Q: What does DFT (PBEsol) give for NdNi2Sb2 (No. 129)?
A: The lattice constant a is 4.427 Å, the lattice constant c is 9.809 Å, the density is 8.727 g/cm³, the mean distance to the nearest neighbour is 2.645 Å and the shortest distance between two atoms is 2.466 Å.

Q: What does DFT (PBEsol) give for a (0001) film of Au8AgZn6 (about 11 Å thick (on the ordered crystal's own axes))?
A: The lattice constant a is 7.440 Å, the mean distance to the nearest neighbour is 2.609 Å and the height between the outermost atoms is 8.470 Å.

Task: estimate the r2SCAN meta-GGA result for a P_Ge center in ordered Si0.5Ge0.25Sn0.25 (No. 164) (1 in every 8 substituted).
Answer: lattice constant a 4.087 Å, lattice constant c 13.32 Å, mean distance from the doped site to its 4 nearest neighbours 2.409 Å and change in volume per atom -0.492 %

Q: What does r2SCAN meta-GGA give for Co3Ni5 (No. 65)?
A: The lattice constant a is 6.900 Å, the lattice constant b is 7.140 Å and the lattice constant c is 3.449 Å.

Q: What does r2SCAN meta-GGA give for Pt4PdNi3Ge8 (No. 8)?
A: The lattice constant a is 11.18 Å, the lattice constant b is 7.200 Å and the lattice constant c is 6.055 Å.

Task: estimate the r2SCAN meta-GGA result for an Au_Hg center in MgHgZnS3 (No. 5) (1 in every 5 substituted).
Answer: lattice constant a 5.520 Å, lattice constant b 17.14 Å, lattice constant c 3.965 Å, mean distance from the doped site to its 4 nearest neighbours 2.470 Å and change in volume per atom -1.100 %

Q: What does r2SCAN+D3(BJ) give for Y substituting for Ta (site 3 of 3) in TaSe2 (P-6m2) (6.25% Y)?
A: The lattice constant a is 3.481 Å, the lattice constant c is 25.70 Å, the mean distance from the doped site to its 6 nearest neighbours is 2.739 Å and the change in volume per atom is 1.913 %.

Q: What does r2SCAN meta-GGA give for ReSTe (F-43m)?
A: The lattice constant a is 10.13 Å.
In the lab, it shows a = 10.057 Å (diffraction).

Task: estimate the r2SCAN meta-GGA result for Rh4NiZnIn2 (No. 123).
Answer: lattice constant a 4.370 Å and lattice constant c 6.167 Å

Q: What does HSE06 hybrid DFT give for HgZn3S3Se (No. 160)?
A: The lattice constant a is 3.966 Å and the lattice constant c is 39.05 Å.

Task: estimate the DFT (PBEsol) result for a film with its surfaces parallel to the (110) planes of Zr2AsN (~8 Å thick ({100} of the parent cubic lattice)).
Answer: lattice constant a 5.039 Å, lattice constant b 5.060 Å, mean distance to the nearest neighbour 2.340 Å and height between the outermost atoms 6.141 Å

Task: estimate the r2SCAN meta-GGA result for a Bi_Se center in PbSe2 (No. 205) (1 in every 16 substituted).
Answer: lattice constant a 7.246 Å, mean distance from the doped site to its nearest neighbour 2.666 Å and change in volume per atom 0.780 %

Task: estimate the r2SCAN meta-GGA result for an ultrathin sheet of ordered GaSe0.5S0.5.
Answer: lattice constant a 3.679 Å, lattice constant b 6.363 Å, mean distance to the nearest neighbour 2.368 Å, height between the outermost atoms 4.835 Å and mean distance from Se to its 3 nearest neighbours 2.451 Å

Q: What does HSE06 hybrid DFT give for In substituting for Ga in chalcopyrite AgGaS2 (I-42d) (25% In)?
A: The lattice constant a is 5.806 Å, the lattice constant c is 10.68 Å, the mean distance from the doped site to its 4 nearest neighbours is 2.461 Å and the change in volume per atom is 3.387 %.

Task: estimate the HSE06 hybrid DFT result for a Se_O center (4-fold site) in Mg2BiPO6 (No. 63) (1 in every 24 substituted).
Answer: lattice constant a 7.946 Å, lattice constant b 12.18 Å, lattice constant c 5.393 Å, mean distance from the doped site to its 4 nearest neighbours 2.553 Å and change in volume per atom 5.350 %

Q: What does HSE06 hybrid DFT give for a Pt_Ni center (site 1 of 2) in Mg2Ni3O8 (No. 12) (1 in every 6 substituted)?
A: The lattice constant a is 9.960 Å, the lattice constant b is 5.568 Å, the lattice constant c is 4.865 Å, the mean distance from the doped site to its 6 nearest neighbours is 1.989 Å and the change in volume per atom is 3.406 %.

Task: estimate the HSE06+D3 result for SbAsTe3 (C2/m).
Answer: lattice constant a 14.63 Å, lattice constant b 4.122 Å, lattice constant c 10.32 Å, density 6.231 g/cm³, mean distance to the nearest neighbour 2.780 Å and β of the conventional cell 97.12 °

Task: estimate the r2SCAN+rVV10 result for a Sn_Ge center in orthorhombic GeS (1 in every 16 substituted).
Answer: lattice constant a 10.65 Å, lattice constant b 3.622 Å, lattice constant c 4.443 Å, mean distance from the doped site to its 3 nearest neighbours 2.631 Å and change in volume per atom 1.106 %

Task: estimate the r2SCAN meta-GGA result for a Co_Al center in zinc-blende AlN (1 in every 27 substituted).
Answer: lattice constant a 4.374 Å, mean distance from the doped site to its 4 nearest neighbours 1.941 Å and change in volume per atom 0.264 %

Task: estimate the r2SCAN meta-GGA result for a Ge_As center in In7As2Sb5 (No. 12) (1 in every 6 substituted).
Answer: lattice constant a 7.201 Å, lattice constant b 4.172 Å, lattice constant c 25.00 Å, mean distance from the doped site to its 6 nearest neighbours 2.873 Å and change in volume per atom 0.072 %

Task: estimate the r2SCAN meta-GGA result for a Ni_Ag center (site 2 of 2) in Ag2GaBO4 (No. 82) (12.5% Ni-doped).
Answer: lattice constant a 4.792 Å, lattice constant c 7.717 Å, mean distance from the doped site to its 4 nearest neighbours 2.266 Å and change in volume per atom -1.431 %

Task: estimate the r2SCAN meta-GGA result for a Hf_Sc center (12-fold site) in Sc4O (No. 221) (1 in every 32 substituted).
Answer: lattice constant a 4.547 Å, mean distance from the doped site to its 12 nearest neighbours 3.170 Å and change in volume per atom -0.290 %

Q: What does r2SCAN meta-GGA give for Zr3TiWSi3 (No. 188)?
A: The lattice constant a is 7.756 Å and the lattice constant c is 5.283 Å.

Q: What does r2SCAN meta-GGA give for an Y_Sc center (10-fold site) in Sc2RuZn4 (No. 129) (1 in every 8 substituted)?
A: The lattice constant a is 6.761 Å, the lattice constant c is 5.001 Å, the mean distance from the doped site to its 10 nearest neighbours is 2.804 Å and the change in volume per atom is 2.125 %.

Task: estimate the r2SCAN meta-GGA result for Ti2TaSb (P4/mmm).
Answer: lattice constant a 3.467 Å, lattice constant c 5.998 Å, density 9.179 g/cm³, mean distance to the nearest neighbour 2.867 Å and shortest distance between two atoms 2.861 Å

Task: estimate the DFT (PBEsol) result for YNpSb2 (No. 123).
Answer: lattice constant a 4.326 Å, lattice constant c 6.099 Å, density 8.287 g/cm³, mean distance to the nearest neighbour 3.049 Å and shortest distance between two atoms 3.049 Å

Task: estimate the r2SCAN+D3(BJ) result for TaMoS4 (No. 7).
Answer: lattice constant a 6.334 Å, lattice constant b 6.517 Å, lattice constant c 5.633 Å, density 6.058 g/cm³, mean distance to the nearest neighbour 2.416 Å and β of the conventional cell 107.2 °

Q: What does r2SCAN+D3(BJ) give for a S_Se center (site 4 of 5) in In2Se5 (No. 1) (1 in every 20 substituted)?
A: The lattice constant a is 4.100 Å, the lattice constant b is 8.021 Å, the lattice constant c is 12.20 Å, the mean distance from the doped site to its 2 nearest neighbours is 2.330 Å and the change in volume per atom is -0.636 %.

Q: What does r2SCAN meta-GGA give for a Mg_Ba center (site 2 of 3) in gamma-Ba4Ta2O9 (No. 176) (1 in every 8 substituted)?
A: The lattice constant a is 5.964 Å, the lattice constant c is 15.62 Å, the mean distance from the doped site to its 6 nearest neighbours is 2.139 Å and the change in volume per atom is -9.528 %.

Q: What does r2SCAN meta-GGA give for Pd7Au5 (No. 12)?
A: The lattice constant a is 14.61 Å, the lattice constant b is 2.830 Å, the lattice constant c is 10.51 Å, the density is 14.95 g/cm³, the mean distance to the nearest neighbour is 2.800 Å and the β of the conventional cell is 117.8 °.

Q: What does DFT (PBEsol) give for a (11-20) film of Zr3O (about 11 Å thick)?
A: The lattice constant a is 5.155 Å, the lattice constant b is 9.673 Å, the mean distance to the nearest neighbour is 2.219 Å and the height between the outermost atoms is 9.796 Å.

Q: What does r2SCAN meta-GGA give for Ti5Pt3 (No. 115)?
A: The lattice constant a is 4.961 Å and the lattice constant c is 5.065 Å.